| compound | space group | case | functional | remark | result | experiment |
|---|---|---|---|---|---|---|
| BiTl2Ag3O6 | C2/m | +1.6% biaxial strain in (100), no Poisson relaxation | DFT-r2SCAN | - | strain energy per atom 6.710 meV atom⁻¹; average in-plane stress (σxx + σyy)/2 (tensile > 0) 3.792 GPa | - |
| Al5Cu | P2/m | - | DFT-PBEsol | - | volume 15.3 Å³ per atom | - |
| WSnCu6SeS7 | R3m | - | PET-MAD-S 1.6 (machine-learned potential) | - | volume 20.2 Å³ per atom | - |
| HfPt7 | Fm-3m | - | DFT-PBEsol | - | lowest q = 0 optical phonon frequency ν_opt (minus sign if imaginary) 80.39 cm^-1; λep 0.298; electron MFP at 300 K 6.557 nm | - |
| Mg2SnGeN4 | I-4 | - | DFT-HSE06 | - | ΔHf -0.46 eV atom⁻¹ | - |
| Rh2BaP2 | I4/mmm | - | DFT-PBEsol | without LO-TO splitting | highest Γ-point phonon frequency 384 cm^-1 | - |
| Sn2CdZnSb4 | I-4 | - | B3PW91 | - | calculated lowest direct bandgap 0.277 eV | - |
| SnB2TiO6 | R-3 | +0.8% biaxial strain in the (11-20) plane | DFT-r2SCAN | - | volume 11.3 Å³ per atom | - |
| Cr3Si | Pm-3n | -1.2% biaxial strain in the (110) plane | DFT-HSE06 | without LO-TO splitting | highest Γ-point phonon frequency 461 cm^-1 | - |
| CaCdHf2O6 | Imm2 | - | DFT-r2SCAN | - | lowest q = 0 optical phonon frequency ν_opt (minus sign if imaginary) 66.25 cm^-1; mean clamped-ion dielectric constant 4.377; long-wavelength index of refraction (isotropic average) 2.092 | - |
| ZnNa2SiSe4 | I-4 | - | HSE06+BSE | - | index of refraction n at a wavelength of 589 nm accounting for electron-hole attraction 2.576 | - |
| Al3Ru2 | I4/mmm | -2% axial strain in the [100] direction | DFT-HSE06 | without LO-TO splitting | highest Γ-point phonon frequency 419 cm^-1 | - |
| BaSrMg3O5 | Imm2 | - | TASK | - | harmonic mean of the directional hole effective masses 1.002 mₑ | - |
| Pt2KSe3 | R-3m | - | PET-OMat-S (machine-learned potential) | - | ΔHf -0.65 eV atom⁻¹ | - |
| Be4IrAl | F-43m | - | MS0 | - | harmonic mean of the directional hole effective masses 0.272 mₑ | - |
| InTlK2Cl8 | I-4 | pressurized to 3 GPa | DFT-PBEsol | without LO-TO splitting | highest Γ-point phonon frequency 323 cm^-1 | - |
| TaNiGe | P-62m | - | DFT-PBEsol | - | K0 215 GPa | - |
| SrCsP | P4/nmm | - | SCAN+rVV10 | - | harmonic mean of the directional hole effective masses 1.056 mₑ | - |
| InZnHf | P6_3/mmc | - | MACE-MPA-0 (machine-learned potential) | - | ΔHf -0.12 eV atom⁻¹ | - |
| rock-salt SnTe | Fm-3m | +1% uniaxial strain along [110] | BLYP | - | volume 36.1 Å³ per atom | unstrained SnTe (Fm-3m): volume = 31.55 Å³/atom (diffraction) |
| SnLiN | P6_3mc | fixed LiGeN cell | DFT-HSE06 | - | calculated bandgap 0.82 eV | - |
| sodium zirconium chloride | R-3 | - | PET-OMAD-S+D3(BJ) (machine-learned potential) | - | C44 8.54 GPa; Poisson's ratio (Hill) 0.253 | - |
| Pb2Cd2SeTe3 | R3m | - | TASK | - | effective mass of electrons 0.71 mₑ | - |
| Mg2Pb2S3Se | R-3m | - | DFT-PBEsol | - | ΔHf -0.95 eV atom⁻¹ | - |
| CdAg2SiSe4 | Pmn2_1 | - | DFT-PBEsol | - | volume 24.9 Å³ per atom | - |
| PtV3N | Pm-3m | - | HSE12s | - | volume 11.6 Å³ per atom | - |
| Ga3InPSb3 | Cm | - | DFT-PBEsol | - | near-Fermi-level density of states (DOS, window half-width ≈ 0.2 eV) 0.392 states/eV per atom | - |
| GeSi3 | P3m1 | +2.4% biaxial strain in the (0001) plane | PET-OMAD-S (machine-learned potential) | - | volume 21.4 Å³ per atom | - |
| Al4NPSb2 | Pm | fixed Al4NPAs2 cell | DFT-r2SCAN | - | near-Fermi-level density of states (DOS, window half-width ≈ 0.2 eV) 0.092 states/eV per atom | - |
| zinc pyroarsenate | C2/m | fixed Mn2As2O7 cell | DFT-PBEsol | without LO-TO splitting | highest Γ-point phonon frequency 909 cm^-1 | - |
| Ga3InP3As | Amm2 | uniaxial [001] strain of +1%, laterally clamped | MACE-MPA-0+D3(BJ) (machine-learned potential) | - | strain energy per atom 0.802 meV atom⁻¹; axial stress under uniaxial loading (tensile positive) 1.140 GPa | - |
| Au3Rb2KCs3Br3 | Cm | - | DFT-r2SCAN | doubtful | harmonic mean of the directional hole effective masses 4.246 mₑ | - |